Simulation summary

Task: estimate the PBEsol result for Ge2TiSnO6 in I4mm (at 6 GPa).
Answer: volume 12.2 Å3/atom

Task: estimate the PBEsol result for Cs2CdSeSO6 in R3m (at 4.5 GPa).
Answer: volume 16.4 Å3/atom

Q: What does PBE give for HfTiN in Cmmm (+2.4% uniaxial strain along [010])?
A: The volume is 14.2 Å3/atom.

Task: estimate the Stillinger-Weber (force field) result for ordered Cd0.75Zn0.25Se in Cm (-1% biaxial strain in the (010) plane).
Answer: volume 26.0 Å3/atom

Task: estimate the MACE-MPA-0 (machine-learned potential) result for FeCo2Ni4Zn in Pmm2.
Answer: volume 11.4 Å3/atom

Q: What does PBEsol give for InAuO in P-42m (at 2 GPa)?
A: The volume is 19.1 Å3/atom.

Q: What does LDA give for Zr6VTe2 in P-62m?
A: The volume is 20.5 Å3/atom.

When unstrained K5AuAs2 (P63/mmc) is measured, the volume is 34.15 Å³/atom (diffraction).
Task: estimate the PBEsol result for K5AuAs2 in P63/mmc (+1.6% biaxial strain in the (10-10) plane).
Answer: volume 34.4 Å3/atom

Q: What does SevenNet-l3i5+D3(BJ) (machine-learned potential) give for ordered Cd0.5Zn0.5S in P3m1 (+2% uniaxial strain along [0001])?
A: The volume is 22.4 Å3/atom.

Task: estimate the SevenNet-0 (machine-learned potential) result for ordered YTa0.5Nb0.5O4 in P2 (-3% uniaxial strain along [010]).
Answer: volume 12.5 Å3/atom

Measurements on CdAl2S4 (I-4) find a volume of 22.82 Å³/atom (diffraction).
Task: estimate the r2SCAN result for defect chalcopyrite CdAl2S4 in I-4.
Answer: volume 22.7 Å3/atom

Q: What does PET-OMat-S (machine-learned potential) give for ordered Sn0.5Si0.5O2 in C2 (-3% uniaxial strain along [001])?
A: The volume is 18.3 Å3/atom.

Q: What does PBE give for MnFe6Ga6 in Immm?
A: The volume is 13.8 Å3/atom.

Task: estimate the PBE result for BaFeRhSi9 in C2/c.
Answer: volume 16.9 Å3/atom

Q: What does LDA give for YSc2Ga2N5 in Imm2 (-0.8% uniaxial strain along [001])?
A: The volume is 10.9 Å3/atom.

Task: estimate the PBE result for Sn3S2Se in C2/m (Immm order).
Answer: volume 25.8 Å3/atom

Q: What does vdW-DF2 give for RuTa3O8 in R-3?
A: The volume is 11.4 Å3/atom.

When ZrAl3 (I4/mmm) is measured, the volume is 17.26 Å³/atom (diffraction).
Task: estimate the PBE result for tetragonal ZrAl3.
Answer: volume 17.5 Å3/atom

In the lab, ZrO2 (Fm-3m) shows a volume of 10.99 Å³/atom (diffraction).
Task: estimate the BLYP result for fluorite ZrO2.
Answer: volume 11.6 Å3/atom

Q: What does MACE-MPA-0 (machine-learned potential) give for Co3NiCu2 in Cm (-1% uniaxial strain along [010])?
A: The volume is 11.2 Å3/atom.

Task: estimate the PBE result for Rb4FeSbCl12 in P4/mmm (-3% biaxial strain in the (001) plane).
Answer: volume 30.2 Å3/atom

Q: What does SevenNet-0 (machine-learned potential) give for Si3Sb4 in P63/m?
A: The volume is 32.1 Å3/atom.

Task: estimate the LDA result for ordered Cd0.25Mg0.5Zn0.25S0.75Se0.25 in Cm (+2.4% biaxial strain in the (001) plane).
Answer: volume 23.0 Å3/atom

In experiments on Al (Fm-3m), the volume is 16.41 Å³/atom (diffraction).
Q: What does PET-OMat-S (machine-learned potential) give for body-centered cubic Al?
A: The volume is 17.1 Å3/atom.

Q: What does vdW-DF-C09 give for ordered Ta0.5Nb0.5N in P-6m2 (at 6 GPa)?
A: The volume is 10.4 Å3/atom.

Q: What does PET-MAD-S 1.6 (machine-learned potential) give for GeSSe in C2 (I212121 order)?
A: The volume is 26.2 Å3/atom.

Task: estimate the SevenNet-l3i5 (machine-learned potential) result for MgHgZnSe3 in P3m1.
Answer: volume 21.7 Å3/atom

Q: What does GFN1-xTB (tight binding) give for ordered Si0.625Ge0.375 in P-43m (+1.2% biaxial strain in the (111) plane)?
A: The volume is 23.2 Å3/atom.

Task: estimate the r2SCAN result for Hf2TiIrSi4 in Pm (-0.75% uniaxial strain along [010]).
Answer: volume 15.6 Å3/atom

Task: estimate the SevenNet-l3i5 (machine-learned potential) result for Sr4V3O10 in I4/mmm (-1% biaxial strain in the (001) plane).
Answer: volume 12.7 Å3/atom

Task: estimate the PBEsol result for NbNi9Al2 in P4/mmm (+0.75% uniaxial strain along [100]).
Answer: volume 11.2 Å3/atom

Q: What does LDA give for In5AlPSb5 in Cm?
A: The volume is 31.2 Å3/atom.